compound & symmetry & system & functional & remark & computed smallest direct gap [eV] & experiment \\
\hline
HfPtSi & F$\bar{4}$3m, cubic & -1% biaxial strain parallel to (110) & PBE0@PBE & - & 3.237 & - \\
ScGaN$_{2}$O$_{8}$ & P$\bar{4}$, tetragonal & - & HSE & - & 6.108 & - \\
gamma-InSe & R3m, rhombohedral & at 3 GPa & PBE+D3(BJ) & - & 0.463 & InSe (rhombohedral, R3m) at ambient pressure: smallest direct gap 1.35 eV \\
WO3 & Pm-3m & - & BLYP & - & 1.531 & WO3 (P21/c): smallest direct gap 3.5 eV (direct optical gap, photoelectrochemical) \\
CdO & F-43m & - & HSE & - & 0.978 & CdO (phase not stated): smallest direct gap 2.28 eV (100 K, thermoreflectance) \\
La$_{2}$YAlO$_{6}$ & P4/mmm, tetragonal & - & HSEsol & - & 3.233 & - \\
BaSrHf2O6 & P4/mmm & uniaxially strained by -0.5% along [001] & SCAN & - & 4.430 & - \\
tetragonal BaTiO3 & P4mm & at 7.5 GPa & GW (G0W0@PBE) & - & 3.583 & BaTiO3 (tetragonal, P4mm) at ambient pressure: smallest direct gap 3.05 eV (single crystal, 298 K, from k^2 extrapolation, optical absorption edge) \\
BiSbTe$_{3}$ & P3m1, trigonal & - & PBEsol+D3 & doubtful: the gap is so narrow that the bands may be crossed or inverted & 0.034 & - \\
Al2B2N3As & Pmm2 & - & PBE0 & - & 2.626 & - \\
alpha-CdIn$_{2}$Se$_{4}$ & - & - & PBE+D3(BJ) & - & 0.925 & smallest direct gap 1.72 eV (photocurrent spectral response in a photoelectrochemical cell) \\
Zn$_{2}$STe & P3m1, trigonal & - & GW (G0W0@PBE) & - & 1.023 & - \\
Zn3SSe2 & P3m1 & +0.5% uniaxial strain along [1-100] & HSE06@PBE & - & 2.465 & - \\
PbCdTe$_{2}$ & P$\bar{4}$m2, tetragonal & - & LAK & - & 1.490 & - \\
Sc$_{3}$InN$_{4}$ & R$\bar{3}$m, rhombohedral & - & HSE06+D3(BJ) & - & 2.840 & - \\
ScGa$_{3}$O$_{6}$ & Cm, monoclinic & +2% biaxial strain parallel to (001) & GGA-PBEsol & - & 2.656 & - \\